Crystal & Symmetry & Case & Method & Remark & Result & experiment \\
\hline
Ba2CoO4 & Pnma, orthorhombic & - & DFT (r2SCAN) & - & volume 16.8 Å³/atom & volume 16.52 Å³/atom (diffraction) \\
cubic double perovskite Ba2YNbO6 & - & - & hybrid DFT (HSE06) & - & theoretical band gap 4.50 eV & band gap 3.8 eV (powder, diffuse reflectance) \\
D022 TaNi3 & - & - & the RPA on a reaction (on r2SCAN's orbitals) & - & energy given off on taking up N2 by the RPA 2.55 eV per molecule & - \\
Y2MgO & R-3m, rhombohedral & - & DFT (PBEsol) & - & bulk modulus 66 GPa & - \\
La2AgAuCd & Cmmm & (010) surface & DFT (r2SCAN) & - & surface energy 0.91 J/m2 & - \\
LaCo2Ge2 & I4/mmm, tetragonal & (103) facet & DFT (r2SCAN) & - & work function 3.89 eV & - \\
Li4Ni3Sn5O16 & P1 & - & r2SCAN+U & - & volume 10.9 Å³/atom & - \\
AgSbTe & C2/m, monoclinic & - & r2SCAN+rVV10 & - & volume 28.0 Å³/atom & - \\
CaMn16O32 & Pm, monoclinic & - & r2SCAN+U & - & formation energy -1.92 eV/atom & - \\
NbV2O6 & Amm2, orthorhombic & - & r2SCAN+U & - & bulk modulus 195 GPa & - \\
Ra3La(CN2)2F5 & Cm, monoclinic & - & hybrid DFT (HSE06) & - & theoretical band gap 4.91 eV & - \\
K2Na4Co2O5 & P42/mnm & - & r2SCAN+rVV10 & - & density 3.08 g/cm³; energy above competing phases -13 meV/atom; cohesive energy 3.77 eV/atom & - \\
tetragonal YPO4 & - & gap: HSE06, wavelength: 589, thickness: 500 & r2SCAN with independent particles and HSE06's gap & - & spread of the onset of absorption between polarisations 0.15 eV; absorption coefficient at 589 nm 0.00 per μm; limiting solar efficiency of a film 500 nm thick 0.0 %; electronic permittivity by independent particles 2.98; Abbe number 72.3 & - \\
ordered TeBrCl & P1, triclinic & - & hybrid DFT (HSE06) & - & theoretical band gap 2.04 eV & - \\
Ca2YBiO6 & R3, rhombohedral & - & hybrid DFT (HSE06) & - & theoretical least direct gap 3.97 eV & - \\
Cs4SiS4 & P42/nmc, tetragonal & - & DFT (r2SCAN) & - & density 3.52 g/cm³; energy above competing phases 17 meV/atom; cohesive energy 3.50 eV/atom & - \\
Ge2Se3 & R-3m, rhombohedral & - & r2SCAN+rVV10 & - & bulk modulus 40 GPa & - \\
Sc3OsCu2 & P-3m1, trigonal & (0001) facet & DFT (r2SCAN) & - & surface energy 1.44 J/m2 & - \\
Ca5Y3Se8 & R-3m, rhombohedral & - & r2SCAN+rVV10 & - & formation energy -2.21 eV/atom & - \\
Fe6CoAl & P4/mmm, tetragonal & - & r2SCAN with spin-orbit coupling, self-consistent & - & self-consistent anisotropy constant K in r2SCAN 0.14 MJ/m³; self-consistent anisotropy energy per magnetic atom in r2SCAN 0.012 meV & - \\
BiMo2O7(O3) & P21/m, monoclinic & - & r2SCAN+rVV10 & the magnetic order is undecided & largest atomic moment 0.30 μB; magnetisation 0.06 T; lead of parallel spins over the best other order 0.0 meV per magnetic atom & - \\
Na2CuF4 & P21/c, monoclinic & - & r2SCAN+U & - & volume 12.0 Å³/atom & volume 12.26 Å³/atom (diffraction) \\
rock salt TiC & - & - & derived from r2SCAN and from the RPA on formation and cohesion (on r2SCAN's orbitals) & - & excess of the RPA's formation energy over the functional's 0.07 eV per atom & - \\
V2WO8 & Cm, monoclinic & - & r2SCAN+U & - & density 4.82 g/cm³; energy above competing phases 21 meV/atom & - \\